DFT results

Crystal	Space group	Case	Functional	Remark	Result	observed
cooperite (platinum(II) sulfide)	-	under 9 GPa	HSEsol	-	average volume per atom 17.2 Å³/atom	PtS (P42/mmc) at ambient pressure: volume 18.36 Å³/atom (diffraction)
IrTiCu6	P4/mmm	-	r²SCAN	-	DOS within ~0.2 eV of E$_{F}$ 0.857 states/eV per atom	-
ordered KMg$_{0.5}$Zn$_{0.5}$F$_{3}$	Fm$\bar{3}$m	-	GGA-PBEsol	doubtful	hole conductivity effective mass (directional harmonic mean) 4.604 mₑ	-
C$_{2}$INO	P$\bar{1}$	under 8 GPa	HSE06+D3	-	largest C–ligand distance in the first coordination shell 1.200 angstrom; relative volume change -34.76 %	-
ordered Hf$_{2}$Ta$_{0.5}$Nb$_{0.5}$C$_{3}$	C2/m	-	HSE	-	calculated band-gap energy 0.00 eV	-
Ta$_{2}$ZrWC$_{2}$	P3m1	-	HSE	-	calculated band-gap energy 0.00 eV	-
Zr$_{2}$TaC$_{2}$	C2/c	with the lattice vectors of Ti$_{2}$TaC$_{2}$	GGA-PBEsol	-	λ$_{e}$-ph 0.375; electron mean free path at 300 K 7.192 nm	-
Rb$_{4}$HCl$_{2}$Br	P2/m	uniaxial ε_[100] = +1%, ε$_{⊥}$ = 0	evGW@r²SCAN	-	calculated band-gap energy 6.93 eV	-